lanthanum hafnium selenide La2HfSe5 (space group Pnma)
functional: r2SCAN+rVV10
lowest zone-centre optical mode frequency: 43 cm⁻¹
frequency of the highest optical mode at the Γ point (LO–TO splitting included): 226 cm⁻¹

KBaPS4 (space group Pnma)
functional: PBEsol ΔSCF, scaled to measurement
est. first 4f-to-5d transition energy of Ce(III) in absorption: 3.58 eV

Mn2CrSbO6 (space group R3), start: HSE06
functional: G0W0@HSE06
G0W0 quasiparticle band gap with an HSE06 starting point: 4.00 eV
minimum spin-conserving direct band gap (HSE06+G0W0): 4.26 eV
exchange splitting of the conduction band minimum from G0W0 on top of HSE06: 0.00 eV
valence band edge spin splitting (HSE06+G0W0): 0.00 eV

Mn3As2 (space group C2/m)
functional: DFT-r2SCAN
remark: the magnetic order is undecided
maximum local magnetic moment: 4.09 μB
saturation magnetization: 0.00 T
absolute value of the spin polarization at EF: 0.00 %
energy change from FM to the most stable non-FM ordering: -109 meV per magnetic atom

lead bismuth telluride Pb2Bi2Te5 (space group P-3m1)
functional: DFT-HSE06
calculated band gap Eg: 1.0 eV

SbAs3Te6 (space group P2_1/m), nickel in an interstitial position
functional: r2SCAN+rVV10, against HSE06's band edges
EC − ED: 0.47 eV
distance of the deepest charge transition level from the closer band edge: 0.20 eV

strontium zinc oxide SrZnO2 (space group Pnma)
functional: r2SCAN+rVV10
E_f: -2.4 eV per atom

gadolinium cobalt nickel boride GdCo2Ni2B (space group Cmm2)
functional: DFT-r2SCAN
E_f: -0.3 eV per atom